Calculated properties

## Co3PtNi3 (R3m), -2% uniaxial strain along [0001]
GGA-PBEsol results
a: 2.553 Å
lattice constant c: 41.60 Å
density: 11.63 g/cm³
mean distance to the closest neighbouring atom: 2.432 Å
min. Ni–1NN distance: 2.405 Å
longest center-to-vertex distance in the Ni coordination polyhedron: 2.614 Å

## polar orthorhombic ZrO2, (001) plane strained biaxially by +0.5%
GGA-PBEsol results
a: 5.283 Å
unit cell dimension b: 5.075 Å
lattice constant c: 5.054 Å
density: 6.040 g/cm³
mean distance to the closest neighbouring atom: 2.069 Å
min. O–1NN distance: 2.039 Å
experiment: ZrO2 (Pca21): a = 5.26, b = 5.068, c = 5.077 Å (diffraction, on the paper's own axes); unstrained ZrO2 (phase not stated): density = 6.1 g/cm³ (ceramic, approximate value)

## Hf4C3N (#166), (0001) plane strained biaxially by +0.5%
GGA-PBE results
a: 3.288 Å
lattice constant c: 31.91 Å
density: 12.74 g/cm³
mean distance to the closest neighbouring atom: 2.292 Å
min. C–1NN distance: 2.267 Å
longest center-to-vertex distance in the C coordination polyhedron: 2.358 Å

## Sb2V2P3Cl3 (#25), 0.5 GPa
GGA-PBEsol results
a: 3.375 Å
unit cell dimension b: 9.004 Å
lattice constant c: 6.996 Å
density: 4.254 g/cm³
mean distance to the closest neighbouring atom: 2.373 Å
min. Sb–1NN distance: 2.638 Å

## CoAu2Cu (#12)
GGA-PBEsol results
a: 8.649 Å
unit cell dimension b: 2.740 Å
lattice constant c: 4.903 Å
density: 14.99 g/cm³
mean distance to the closest neighbouring atom: 2.656 Å
interaxial angle β in the conventional cell: 99.92 deg

## K2GeF6 (#164), -1.5% uniaxial deformation along [0001]
GGA-PBEsol results
a: 5.644 Å
lattice constant c: 4.575 Å
density: 3.484 g/cm³
mean distance to the closest neighbouring atom: 2.042 Å
min. Ge–1NN distance: 1.820 Å
longest center-to-vertex distance in the Ge coordination polyhedron: 1.820 Å
experiment: unstrained K2GeF6 (P-3m1): a = 5.62, c = 4.65 Å (Debye-Scherrer X-ray powder diffraction), density = 3.32 g/cm³

## Ba3SnTi2O9 (P4/mmm)
GGA-PBE results
a: 4.084 Å
lattice constant c: 12.21 Å
density: 6.283 g/cm³
mean distance to the closest neighbouring atom: 2.184 Å
min. Ti–1NN distance: 1.978 Å
longest center-to-vertex distance in the Ti coordination polyhedron: 2.042 Å

## Mn3Sn (#139), (001) plane strained biaxially by +1.2%
GGA-PBEsol results
a: 3.909 Å
lattice constant c: 7.218 Å
density: 8.537 g/cm³
mean distance to the closest neighbouring atom: 2.660 Å
min. Sn–1NN distance: 2.660 Å
longest center-to-vertex distance in the Sn coordination polyhedron: 2.764 Å

## ordered ScGa0.5Al0.5O3 (#187)
GGA-PBEsol results
a: 3.254 Å
lattice constant c: 11.61 Å
density: 4.408 g/cm³
mean distance to the closest neighbouring atom: 1.939 Å
min. Ga–1NN distance: 1.879 Å
longest center-to-vertex distance in the Ga coordination polyhedron: 1.966 Å

## ordered Sc0.4In0.2Al0.2Ga0.2N (#8), (001) plane strained biaxially by -1.5%
GGA-PBE results
a: 10.12 Å
unit cell dimension b: 3.066 Å
lattice constant c: 7.768 Å
density: 5.699 g/cm³
mean distance to the closest neighbouring atom: 2.091 Å
min. Ga–1NN distance: 2.048 Å

## GeSiO4 (P21/c)
GGA-PBE results
a: 5.169 Å
unit cell dimension b: 4.368 Å
lattice constant c: 5.168 Å
density: 5.143 g/cm³
mean distance to the closest neighbouring atom: 1.797 Å
interaxial angle β in the conventional cell: 114.3 deg

## WIrO6 (P4/mmm), -1.2% uniaxial strain along [001]
r²SCAN results
a: 5.359 Å
lattice constant c: 3.731 Å
density: 7.317 g/cm³
mean distance to the closest neighbouring atom: 1.878 Å
min. W–1NN distance: 1.865 Å
longest center-to-vertex distance in the W coordination polyhedron: 1.890 Å